First-principles data

GFN1-xTB (tight binding) predicts that ordered W₀.₇₅Mo₀.₂₅S₂ in #44 has a directionally averaged hole effective mass (harmonic mean) of 0.753 m_e.
GW (G0W0@PBE) predicts that zinc-blende Si₀.₅Ge₀.₅ in #216 has a computed lowest direct bandgap of 2.309 eV.
HSE06 predicts that ordered Cd₀.₅Hg₀.₅Se in #115 ((001) in-plane biaxial strain of -0.5%) has a computed energy gap of 0.56 eV.
PBEsol gives CrMoN₂ in #166 (with the lattice vectors of TiMoN₂) a net magnetic moment μ of 0.67 Bohr magnetons per atom.
LDA predicts that AsB₄N₃ in #156 has a DOS within ~0.2 eV of E_F of 0.149 states/eV per atom.
PBE+D3(BJ) gives K in #225 an average volume per atom of 69.0 Å3/atom. In experiments on K (Im-3m), the volume is 75.62 Å³/atom (diffraction).
PBE+U predicts that CoLiNaO₂ in #14 has an average volume per atom of 11.6 Å3/atom.
SCAN predicts that AsIn₃P₂ in #156 (ε_biax = +1.5% in the (0001) plane, all other strains zero) has an E_strain of 5.248 meV/atom and a mean biaxial stress (tension positive) of 2.432 GPa.